Computed values

[PET-MAD-S 1.6+D3(BJ) (machine-learned potential)] CdZnAsBr (#160): elastic tensor component C44 = 5.49 GPa, ν (Hill average) = 0.419
[GFN1-xTB (tight binding)] wurtzite GaP: elastic tensor component C44 = 31.52 GPa, ν (Hill average) = 0.264, hardness (Vickers, empirical estimate) = 5.842 GPa, polycrystalline longitudinal sound velocity = 5.704 km/s, vt (polycrystal) = 3.230 km/s, θD from the mean sound velocity = 378.5 K; vs lab value: GaP (F-43m): Poisson's ratio = 0.305 (298 K), longitudinal speed of sound = 6.32 km/s (298 K), transverse speed of sound = 3.75 km/s; GaP (sphalerite, F-43m): Knoop hardness = 945 kgf/mm² (25 g load); GaP (zincblende, F-43m): Debye temperature = 445 K
[MACE-MPA-0 (machine-learned potential)] RuNiGe4 (ruthenium nickel germanide) (#166): elastic tensor component C44 = 26.20 GPa
[Stillinger-Weber (force field)] ordered HgS0.6Se0.4 (#160): elastic tensor component C44 = 19.67 GPa, ν (Hill average) = 0.341, polycrystalline longitudinal sound velocity = 3.370 km/s, vt (polycrystal) = 1.657 km/s, θD from the mean sound velocity = 186.4 K
[LDA] TiCrC2 (titanium chromium carbide) (#123) (remark: not the ground state; doubtful): elastic tensor component C44 = 190.2 GPa, ν (Hill average) = 0.237, polycrystalline longitudinal sound velocity = 10.05 km/s, vt (polycrystal) = 5.898 km/s, θD from the mean sound velocity = 943.8 K
[AM05] NbP (I41md): elastic tensor component C44 = 105.7 GPa, ν (Hill average) = 0.269, polycrystalline longitudinal sound velocity = 7.334 km/s, vt (polycrystal) = 4.120 km/s, θD from the mean sound velocity = 547.1 K; vs lab value: C44 = 109 GPa (tetragonal non-centrosymmetric, single crystal, 77 K, ultrasound pulse-echo)
[LDA] PbCdSeTe (R3m): elastic tensor component C44 = 30.41 GPa
[PET-OMat-S+D3(BJ) (machine-learned potential)] ScInAl2N4 (scandium indium aluminum nitride) (#123): elastic tensor component C44 = 171.1 GPa, ν (Hill average) = 0.215, polycrystalline longitudinal sound velocity = 8.651 km/s, vt (polycrystal) = 5.215 km/s, θD from the mean sound velocity = 787.7 K
[SevenNet-l3i5 (machine-learned potential)] ordered SrIn0.8Al0.2 (#123): elastic tensor component C44 = 19.68 GPa
[PET-OMat-S+D3(BJ) (machine-learned potential)] ordered GaTe0.25Se0.75 (#156): elastic tensor component C44 = 9.05 GPa
[rigid-ion Morse (force field)] LiAlSn2O6 (lithium aluminum tin oxide) (#146): elastic tensor component C44 = 56.82 GPa, ν (Hill average) = 0.313, polycrystalline longitudinal sound velocity = 6.796 km/s, vt (polycrystal) = 3.547 km/s, θD from the mean sound velocity = 538.6 K
[rigid-ion Morse (force field)] Ruddlesden-Popper Sr2SnO4 (#139), at a pressure of 4 GPa: elastic tensor component C44 = 41.86 GPa, ν (Hill average) = 0.298, polycrystalline longitudinal sound velocity = 6.032 km/s, vt (polycrystal) = 3.236 km/s, θD from the mean sound velocity = 440.8 K
[MACE-MPA-0 (machine-learned potential)] Ba2AgAuAs2 (P-6m2): elastic tensor component C44 = 26.10 GPa, ν (Hill average) = 0.240, polycrystalline longitudinal sound velocity = 3.516 km/s, vt (polycrystal) = 2.055 km/s, θD from the mean sound velocity = 222.9 K
[PBE] Ag3NbS4 (silver niobium sulfide) (#215): elastic tensor component C44 = 8.35 GPa, ν (Hill average) = 0.304, polycrystalline longitudinal sound velocity = 3.321 km/s, vt (polycrystal) = 1.762 km/s, θD from the mean sound velocity = 193.5 K
[GFN1-xTB (tight binding)] ordered InP0.6As0.4 (#160): elastic tensor component C44 = 15.71 GPa, ν (Hill average) = 0.359, hardness (Vickers, empirical estimate) = 2.871 GPa, polycrystalline longitudinal sound velocity = 4.160 km/s, vt (polycrystal) = 1.950 km/s, θD from the mean sound velocity = 217.5 K
[PET-OMat-S (machine-learned potential)] HfTiNbN3 (hafnium titanium niobium nitride) (#107): elastic tensor component C44 = 71.15 GPa, ν (Hill average) = 0.301, polycrystalline longitudinal sound velocity = 6.759 km/s, vt (polycrystal) = 3.606 km/s, θD from the mean sound velocity = 540.5 K